DFT results

[PET-MAD-S 1.6 (machine-learned potential)] GeSi9C4 [Cm] (remark: without LO-TO splitting): highest Γ-point phonon frequency = 794 1/cm
[DFT-PBE] MnNi4B2Ge [I4/mcm]: volume = 10.2 Å3/atom
[DFT-PBEsol] B2 AuCd [Pm-3m]: volume = 18.3 Å3/atom; vs measured: volume 18.30 Å³/atom (diffraction)
[MACE-MPA-0 (machine-learned potential)] Ni4Ag5Sn3 [P3m1]: E_f = 0.04 eV/atom
[DFT-PBE] alpha-gallium nitride, external pressure of 7.5 GPa: lowest optical phonon frequency at Γ (imaginary shown as negative) = 135.3 1/cm
[DFT-r2SCAN] Co2SnSi [Imm2], -2% biaxial strain in the (100) plane: mean density of states in a window of roughly ±0.4 eV centred on EF = 0.526 states/eV per atom
[DFT-PBE] beta-FeB [Pnma], +1.2% biaxial strain in the (001) plane: magnetic moment = 0.59 Bohr magnetons per atom; vs measured: unstrained FeB (Pnma): saturation moment per atom 0.56 μB (extrapolated to 0 K)
[r2SCAN+D4] Mg3Zn2CdSe6 [P31m]: bulk elastic modulus = 56 GPa
[MACE-MPA-0 (machine-learned potential)] InGaSbAs [P3m1]: volume = 30.2 Å3/atom
[DFT-PBEsol] Cd2AsCl [P3m1]: volume = 28.8 Å3/atom
[DFT-PBEsol] MoRu [P-6m2], under biaxial strain of -3.6% in the (0001) plane, other dimensions fixed: lowest optical phonon frequency at Γ (imaginary shown as negative) = 154.3 1/cm
[rigid-ion Morse (force field)] MgZnO2 [P3m1], P3m1 order with 25% unlike pairs: volume = 11.8 Å3/atom